LaVI₅O₁₆ [#14] was studied in r2SCAN0, where its enthalpy of formation equals -0.99 eV per atom.

Within PBE+D3, perovskite KCoF3 [Pm-3m] (remark: in its own antiferromagnetic order) is found to have a magnetic moment per atom of 0.00 μ_B/atom.

Within revPBE, Mg2Si [Fm-3m] (remark: without LO-TO splitting) is found to have a highest optical phonon frequency at Γ of 266 cm-1. Experiment gives it a highest zone-centre phonon of 266.9 cm⁻¹ (300 K, infrared-active TO mode).

Ca2MgSi2O7 [P-421m] was studied in r2SCANh, where its a-axis length equals 7.807 Å and its length of lattice vector c equals 4.976 Å. As measured, it has a = 7.839, c = 5.008 Å (348 K, diffraction).

Within r2SCAN+D4, thulium nickel borocarbide [#139] (remark: 4f moments left out) is found to have a magnetic moment per atom of 0.00 μ_B/atom.

Ag3VO4 [C2/c] was studied in hybrid DFT (HSE06), where its cell volume per atom equals 15.4 Å³ per atom. Experimentally, it has a volume of 14.55 Å³/atom (153 K, diffraction).

Ca₃Cr₂Si₃O₁₂ [#230] was studied in PBE0, where its incompressibility equals 160 GPa. In the lab, it shows a bulk modulus of 165.2 GPa (uvarovite).

α-manganous sulfide [#225] was studied in PBE+D3 (remark: D3 may have made this false), where its enthalpy of formation equals -0.72 eV per atom. Experiment gives MnS (Fm-3m) a formation enthalpy of -51.01 kcal/mol (α, 298 K, calorimetry).

L21 Ni₂VGa was studied in RPBE, where its spin moment per Ni atom equals 0.00 Bohr magnetons and its spin moment per V atom equals 0.00 Bohr magnetons.

Within vdW-DF-cx, Ti2CS [P63/mmc] is found to have a compressional wave velocity vp of 8.98 km/s, a transverse sound speed cT of 5.48 km/s and a θD of 781 K. In experiments on it, the longitudinal speed of sound is 8.18 km/s (polycrystal), the transverse speed of sound is 5.2 km/s (hexagonal 211 MAX phase, ceramic, 300 K, ultrasonic echo-pulse) and the Debye temperature is 745 K (hexagonal 211 MAX phase, ceramic, 300 K, from elastic constants, ultrasonic time-of-flight).

dicalcium cuprate [#71] was studied in MS2, where its calculated minimum direct energy gap equals 1.76 eV.

Th₂Se₅ [#60] (based on the r2SCAN crystal structure) was studied in CAM-B3LYP, where its calculated energy gap equals 3.59 eV.